Calculated properties

Task: estimate the DFT-PBEsol result for YSc2 (space group R-3m).
Answer: phonon-induced electrical resistivity parallel to the basal plane at 300 K 59.51 μΩ·cm, phonon-limited electrical resistivity ρ_c at 300 K 65.29 μΩ·cm, EPC constant λ 0.490 and electron mean free path at 300 K 2.300 nm

Q: What does DFT-r2SCAN give for Mg2Pt4Pd2B (space group I4/mmm) (remark: doubtful: the average over energy may be far from the value at the Fermi level itself, and can even change the other way)?
A: The electronic density of states near the Fermi level (within about 0.2 eV) is 0.453 states/eV per atom.

Task: estimate the DFT-PBEsol result for Li2MgZnH6 (space group R3).
Answer: formation energy from the elements -0.2 eV/atom

Task: estimate the BLYP+D3 result for α-O (space group C2/m) (at 6 GPa) (remark: without LO-TO splitting).
Answer: top zone-centre optical mode 1496 cm^-1

Q: What does DFT (LDA) give for ordered TaTe0.25Se1.75 (space group P3m1)?
A: The electronic density of states near the Fermi level (within about 0.4 eV) is 0.519 states/eV per atom.

Task: estimate the DFT-HSE06 result for alpha-SnS (space group Pnma).
Answer: calculated minimum direct energy gap 1.748 eV
Experiment gives it a smallest direct gap of 1.39 eV (alpha-SnS, orthorhombic Pnma, single crystal, 27 K, spectroscopic ellipsometry).

Q: What does SevenNet-l3i5 (machine-learned potential) give for HfAgPtPd (space group Pmmm) (remark: doubtful: it relaxed to a cell whose proportions differ from the given one's by over 8%; without LO-TO splitting)?
A: The top zone-centre optical mode is 172 cm^-1.

Task: estimate the PET-OMat-S (machine-learned potential) result for BaP3 (space group C2/m) (biaxial ε_∥ = +3%, (100) plane).
Answer: average volume per atom 26 A^3/atom

Q: What does HISS give for BeZnSi2Sb3P (space group P1)?
A: The calculated minimum direct energy gap is 1.532 eV.

Q: What does rev-vdW-DF2 give for Sn2SiGe2 (space group R3m)?
A: The formation energy from the elements is 0.1 eV/atom.

Q: What does DFT-PBEsol give for zinc metaborate (ZnB2O4) (space group C2/c)?
A: The formation energy from the elements is -2.2 eV/atom.

Task: estimate the DFT-r2SCAN result for Ca2FeO3 (space group Immm) (lattice parameters set to Sr2FeO3 values) (remark: doubtful; without LO-TO splitting).
Answer: top zone-centre optical mode 533 cm^-1

Task: estimate the r2SCAN+rVV10 result for Hg2Ge2Sb3As (space group C2).
Answer: formation energy from the elements 0.1 eV/atom

Task: estimate the r2SCAN+SOC result for InGa4As2P3 (space group R3m).
Answer: formation energy from the elements -0.4 eV/atom

Task: estimate the DFT-PBEsol result for ZnScGaSe3Te (space group P1) (remark: without LO-TO splitting).
Answer: top zone-centre optical mode 280 cm^-1

Q: What does DFT-r2SCAN give for HgSn4S5 (space group R-3m)?
A: The formation energy from the elements is -0.3 eV/atom.